## Li4ZrS3O (Cmc21), -1.6% uniaxial strain along [100]
PET-MAD-S 1.6 (machine-learned potential) results
volume: 17 Å³ per atom

## rock-salt SnP (Fm-3m)
PBE+D3(BJ) results
volume: 22 Å³ per atom

## EuMg2Sb2 (P-3m1)
MACE-MPA-0 (machine-learned potential) results
E<sub>form</sub>: -0.7 eV atom⁻¹

## W<sub>3</sub>Co<sub>3</sub>Ge<sub>2</sub>Si (P-62m)
r2SCAN results
remark: doubtful: it includes the strain energy of another functional's geometry
E<sub>form</sub>: 0.0 eV atom⁻¹

## TiWO<sub>5</sub> (Pmc2<sub>1</sub>), shear strain of +1.5% between the [001] and [010] directions
PET-OMat-S (machine-learned potential) results
energy relative to the unstrained structure: 0.222 meV per atom
tangential stress: 0.278 GPa

## RbAg<sub>4</sub>In<sub>6</sub> (P-6m2), at a pressure of 4 GPa
LDA results
average DOS within approximately ±0.4 eV of the Fermi level: 0.314 states/eV per atom

## IrCo (R-3m), uniaxial strain ε = -1.2% along [0001]
PBEsol results
mean lateral strain ε<sub>lat</sub>: 0.217 %

## Co<sub>2</sub>HfGa<sub>2</sub> (I4/mmm), under uniaxial strain of +2% in the [001] direction, other dimensions fixed
PBEsol results
remark: doubtful
energy relative to the unstrained structure: 4.028 meV per atom

## NaLaTi<sub>2</sub>O<sub>6</sub> (Amm2), (010) in-plane biaxial strain of +2.4%
PBE results
remark: doubtful
directional harmonic mean hole mass ⟨1/m<sub>h</sub>*⟩⁻¹: 1.282 mₑ

## ordered Hf<sub>0.5</sub>Zr<sub>2.5</sub>Ti<sub>2</sub>Si<sub>3</sub> (Amm2)
PBEsol results
remark: doubtful: it includes the strain energy of another functional's geometry
E<sub>form</sub>: -0.9 eV atom⁻¹

## L12 TaIr<sub>3</sub>, (001) in-plane biaxial strain of +2.25%
CHGNet 0.3.0 (machine-learned potential) results
volume: 15 Å³ per atom
expt.: unstrained TaIr3 (Pm-3m): volume = 14.70 Å³/atom (diffraction)

## MnCoPt<sub>6</sub> (P4mm), uniaxial strain ε = +1% along [100]
PBEsol results
average DOS within approximately ±0.4 eV of the Fermi level: 1.123 states/eV per atom
largest atomic spin magnetic moment: 3.650 Bohr magnetons
energy relative to the unstrained structure: 1.029 meV per atom
uniaxial stress (+ tensile, − compressive): 2.232 GPa

## Mo<sub>4</sub>AlC<sub>3</sub> (P6<sub>3</sub>/mmc)
rSCAN results
average DOS within approximately ±0.4 eV of the Fermi level: 0.627 states/eV per atom

## LaCoSb3 (C2/m)
PBE results
computed energy band gap: 0.0 eV

## MnNiP (P-62m), (0001) in-plane biaxial strain of +1.5%
RPBE results
average DOS within approximately ±0.2 eV of the Fermi level: 0.639 states/eV per atom
spin polarisation near the Fermi level: -69.07 %
largest atomic spin magnetic moment: 2.270 Bohr magnetons

## ordered RbCuCl<sub>1.5</sub>Br<sub>1.5</sub> (Cm)
PET-OMat-S (machine-learned potential) results
lowest optical phonon frequency at Γ (imaginary shown as negative): -66.43 1/cm